r2SCAN+rVV10 predicts that Ca2Au2Hg in P4/mbm has a shear modulus of 17 GPa and a tensile modulus of 46 GPa. DFT-r2SCAN predicts that Zr2TiRh3 in Immm has a ρ of 8.79 g/cm3, a signed distance to the hull of all other phases (positive above) of -5 meV per atom, an E_coh of 6.28 eV/atom and a DOS at E_F of 0.39 per eV per atom. DFT-HSE06 gives Lu4MnS7 in C2/m a calculated direct band gap of 1.71 eV. DFT-r2SCAN predicts that TaPt8 in I4/mmm has a formation energy from the elements of -0.45 eV/atom. DFT-r2SCAN predicts that dolomite-type SrMg(CO3)2 has a shear modulus of 38 GPa and a tensile modulus of 100 GPa. DFT-r2SCAN predicts that the (001) facet of Ag2CdSiSeS3 in Cm has an E_surf of 0.32 J/m². r2SCAN+rVV10 predicts that BaIn2P2 in P21/m has a formation energy from the elements of -0.77 eV/atom. DFT-r2SCAN gives vigezzite (calcium metaniobate) a V/N of 12.4 Å^3/atom. As measured, CaNb2O6 (Pbcn) has a volume of 12.41 Å³/atom (diffraction). DFT-r2SCAN predicts that the (010) facet of BiTi8O7 in Cmmm (remark: on the BiTi2O side of (010), next to Ti) has a r2SCAN activation energy for dissociation of adsorbed H2 of 0.23 eV, a DFT-r2SCAN reaction barrier for H2 dissociation starting from the free molecule and clean surface of 0.041 eV, a DFT-r2SCAN energy of side-by-side H2 dissociation products of -0.43 eV and a H2 dissociation TS energy (r2SCAN) of 0.04 eV. DFT-r2SCAN predicts that WSiO5 in C2/c has a shear modulus of 61 GPa and a tensile modulus of 148 GPa. DFT-r2SCAN predicts that SmFe4Co in P-6m2 has a shear modulus of 65 GPa and a tensile modulus of 167 GPa. DFT-r2SCAN gives V(O)^{0} in AgAuO2 in P21/c (O-rich) a ΔE_f of 1.73 eV. DFT-r2SCAN predicts that ScPtZn2 in Pmmn has a shear modulus of 47 GPa and a tensile modulus of 126 GPa. DFT-r2SCAN gives the (100) facet of Mg8CdBe7Te16 in I-4 an E_surf of 0.37 J/m². derived from a search for surface states (r2SCAN) gives Y2Te5O13 in P-1 a bulk bandgap retention at the surface with a semilocal functional of 98 %. DFT-r2SCAN gives Ni4ZnGa3 in R3 a formation energy from the elements of -0.32 eV/atom. DD-r2SCANH with spin-orbit coupling predicts that K3GaS3 in P21/c has a DD-r2SCANH minimum direct gap minus fundamental gap of 0.10 eV. r2SCAN+U predicts that KMo(PO4)2 in C2/m (remark: the magnetic order is undecided) has a highest magnetic moment on any atom of 0.58 Bohr magnetons, a μ_0M of 0.07 T and a ferromagnetic stabilization energy relative to the lowest competing magnetic order of -0.1 meV per magnetic atom. r2SCAN+rVV10 predicts that Sr2ZnP2 in Cmc21 has a compression modulus of 52 GPa. DFT-HSE06 predicts that Ba24NiHf5O36 in P-3 has a calculated band gap of 2.91 eV. DFT-HSE06 gives alpha-germanium(IV) nitride a calculated band gap of 3.83 eV. DFT-r2SCAN gives the (11-28) facet of Sc2BiSe in P63/mmc an E_surf of 0.81 J/m². HSE06+D3 gives CsGaS2-mC16 in C2/c a calculated direct band gap of 4.53 eV, a calculated fundamental gap including spin–orbit effects of 4.51 eV, a ρ of 3.78 g/cm3 and a signed distance to the hull of all other phases (positive above) of 37 meV per atom. r2SCAN+rVV10 predicts that CuIn2AsTe2 in Cc has a shear modulus of 23 GPa and a tensile modulus of 60 GPa.